Calculated properties

SrPbRu2O6 [I-42m] by GGA-PBEsol => net magnetization 0.34 Bohr magnetons per atom
ZnSiS3 [R3c] by HSE06@PBE => calculated lowest direct bandgap 1.251 eV
GeBiSbS4 [R3m] by rev-vdW-DF2 => D_calc 5.526 g/cc, mean nearest-neighbour distance 2.580 Å, a-axis lattice constant 3.532 Å, c-axis lattice parameter 44.36 Å, avg. 1NN shell distance (S site) 2.912 Å
AgNiIn2 [Pmm2], under 16 GPa by r2SCAN+rVV10 => density of states N(E) averaged over approximately E_F ± 0.2 eV 0.345 states/eV per atom, Fermi-surface average of v_F 7.902 10⁵ m/s
MoNbN2 [P-6m2] by SevenNet-l3i5 (machine-learned potential) => cell volume per atom 10.6 Å^3/atom
MnCoNi6 [P4/mmm] by SevenNet-0 (machine-learned potential) => elastic tensor component C44 86.05 GPa, Poisson's ratio (Hill) 0.343, longitudinal sound speed in the polycrystalline material 5.547 km/s, S-wave velocity of the polycrystalline material 2.714 km/s, θ_D from the mean sound velocity 407.6 K
Au4SnBi [R3], under 8 GPa by r²SCAN => cell volume per atom 19.8 Å^3/atom
In2SbAs [P-4m2], ordering with P-4m2 symmetry, 22% of pairs unlike by PET-OMAD-S+D3(BJ) (machine-learned potential) => heat of formation -0.04 eV atom⁻¹
RuCo3GeSi3 [R3] by GGA-PBE => net magnetization 0.12 Bohr magnetons per atom
CSi3O8 [P3m1] by HSE => calculated lowest direct bandgap 6.937 eV
BeZn3Te4 [P3m1] by PBE0@PBE => calculated lowest direct bandgap 3.227 eV
Hf4CN3 [R-3m] by GGA-PBE => density of states N(E) averaged over approximately E_F ± 0.2 eV 0.274 states/eV per atom
GeSiO4 [Cmmm], (001) biaxial strain, ε = +1.5% by PET-OMat-S+D3(BJ) (machine-learned potential) => E(ε) − E(0) 4.827 meV atom⁻¹, mean in-plane stress σ_∥ (positive = tensile) 5.659 GPa
CoCu [P3m1], (0001) biaxial strain, ε = +0.75% by MACE-MPA-0 (machine-learned potential) => E(ε) − E(0) 1.441 meV atom⁻¹, mean in-plane stress σ_∥ (positive = tensile) 2.647 GPa
cubic K2ReBr6, (001) biaxial strain, ε = -1.2% by CHGNet 0.3.0 (machine-learned potential) (remark: not the ground state) => E(ε) − E(0) 0.233 meV atom⁻¹, mean in-plane stress σ_∥ (positive = tensile) -0.091 GPa
SnMgO2, nanosheet, ε_biax = +1% in plane by r²SCAN => E(ε) − E(0) 0.789 meV atom⁻¹, average in-plane stress σ_2D (+ tensile, − compressive) 1.028 N/m
cubic perovskite LaFeO3, under 2 GPa by LAK (remark: doubtful) => cell volume per atom 12.2 Å^3/atom; vs measured: LaFeO3 (Pnma) at ambient pressure: volume = 12.14 Å³/atom (275 K, diffraction)
BaBe3O4 [P-62c] by r²SCAN => hole effective mass m_h* harmonically averaged over directions 1.633 mₑ, shear modulus (VRH average) 82.14 GPa, Hill Young's modulus E_H 207.0 GPa, elastic tensor component C11 286.7 GPa, elastic tensor component C12 100.7 GPa
B4 MgO by GW (G0W0 from PBE) => calculated energy band gap 5.67 eV; vs measured: MgO (cubic, Fm-3m): band gap = 7.5 eV
HfZrN2 [C2/m], ordering with C2/m symmetry, 50% of pairs unlike by SevenNet-l3i5 (machine-learned potential) => heat of formation -1.76 eV atom⁻¹
Pb3Si5 [Pmm2], +1% uniaxial strain parallel to [100] by GGA-PBE => calculated energy band gap 0.00 eV
Li2Co3BiO8 [R-3m] by GGA-PBEsol => heat of formation -1.38 eV atom⁻¹
In2GaAs3 [I-4m2] by PBE+D4 => cell volume per atom 26.8 Å^3/atom
SrPbTi2O6 [P4/mmm], (001) biaxial strain, ε = -2% by r²SCAN (remark: doubtful) => conduction-band effective mass 0.66 mₑ
VS2 [Imma] by LDA => net magnetization 0.30 Bohr magnetons per atom
Pt5S3Se7 [Cm] by PBE+D3(BJ) => D_calc 9.427 g/cc, mean nearest-neighbour distance 2.462 Å, a-axis lattice constant 20.16 Å, lattice parameter b 3.713 Å, c-axis lattice parameter 8.058 Å, conventional unit cell angle β 108.4 deg
Cd2Zn2S3Te [P3m1] by optB88-vdW => heat of formation -0.67 eV atom⁻¹
Ni2H [R-3m] by LDA => density of states N(E) averaged over approximately E_F ± 0.2 eV 1.180 states/eV per atom, Fermi-surface average of v_F 2.126 10⁵ m/s, spin polarisation in the vicinity of the Fermi level -43.13 %, largest on-site spin moment 0.185 μ_B
rock-salt KF, -2% uniaxial strain parallel to [001] by PBE+D3(BJ) (remark: without LO-TO splitting) => highest-frequency Γ mode without LO–TO splitting 215 cm⁻¹; vs measured: unstrained KF (Fm-3m): highest zone-centre phonon = 185.8 cm⁻¹
Zr2Ga3Al3 [P-4m2] by PW91 => density of states N(E) averaged over approximately E_F ± 0.2 eV 0.467 states/eV per atom
hexagonal WC [P-6m2], in the unit cell of WN by r²SCAN => density of states N(E) averaged over approximately E_F ± 0.2 eV 0.113 states/eV per atom
Ba2HfZrO6 [Fm-3m], (001)-plane biaxial strain: +1%, cell clamped out of plane by GGA-PBEsol => E(ε) − E(0) 3.371 meV atom⁻¹, mean in-plane stress σ_∥ (positive = tensile) 3.940 GPa